Simulation summary

formula, symmetry, functional, remark, result, experiment
triclinic CsHf₄Ta₂N₉, "P1̄, triclinic", r2SCAN, -, computed minimum vertical gap between the valence and conduction bands 2.95 eV, -
TaRhGe, F-43m, HSE06, -, computed minimum vertical gap between the valence and conduction bands 2.25 eV, -
triclinic Li₂SrMo₆Se₆S₂, "P1, triclinic", HSE06, -, computed minimum vertical gap between the valence and conduction bands 2.11 eV, -
CuMg4Zn4Be6AlTe16, I-4, HSE06, -, computed minimum vertical gap between the valence and conduction bands 2.59 eV, -
orthorhombic CsInAs, "Immm, orthorhombic", HSE06, -, computed minimum vertical gap between the valence and conduction bands 1.15 eV, -
orthorhombic NaCaSbO₄, "Pnma, orthorhombic", HSE06, -, computed minimum vertical gap between the valence and conduction bands 4.05 eV; bandgap calculated with spin–orbit coupling (SOC) 4.05 eV, -
triclinic Ga₂Ge₂O₇, "P1̄, triclinic", HSE06, -, computed minimum vertical gap between the valence and conduction bands 4.27 eV; bandgap calculated with spin–orbit coupling (SOC) 4.21 eV, -
scheelite SrWO4, I41/a, HSE06, -, computed minimum vertical gap between the valence and conduction bands 6.06 eV, -
orthorhombic GaAlO₃, "Pna2₁, orthorhombic", HSE06, -, computed minimum vertical gap between the valence and conduction bands 5.29 eV; crystallographic density Dx 5.05 g/cm3; decomposition energy ΔEd (compound minus competing phases) 22 meV atom⁻¹, "GaAlO3 (alloy, R-3c): band gap = 6.45 eV (film, XPS energy-loss onset)"
cubic Er₂V₂O₇, "Fd3̄m, cubic", HSE06, 4f levels left out, computed minimum vertical gap between the valence and conduction bands 2.35 eV, -
Cd2GeTe4, I-4, HSE06, -, computed minimum vertical gap between the valence and conduction bands 1.29 eV; bandgap calculated with spin–orbit coupling (SOC) 1.00 eV, -
monoclinic scandium oxyfluoride, -, HSE06, -, computed minimum vertical gap between the valence and conduction bands 6.53 eV, -
monoclinic Na₃Al(HPO₄)(PO₄)(OH), "C2/m, monoclinic", HSE06, -, computed minimum vertical gap between the valence and conduction bands 6.48 eV, -
orthorhombic FrCsS, "Pnma, orthorhombic", HSE06, -, computed minimum vertical gap between the valence and conduction bands 2.86 eV; bandgap calculated with spin–orbit coupling (SOC) 2.69 eV, -
orthorhombic Sr₂HfSe₄, "Pbam, orthorhombic", r²SCAN+rVV10, -, computed minimum vertical gap between the valence and conduction bands 1.35 eV, -
triclinic Ga₂Si₂O₇, "P1̄, triclinic", r2SCAN, -, computed minimum vertical gap between the valence and conduction bands 4.81 eV, -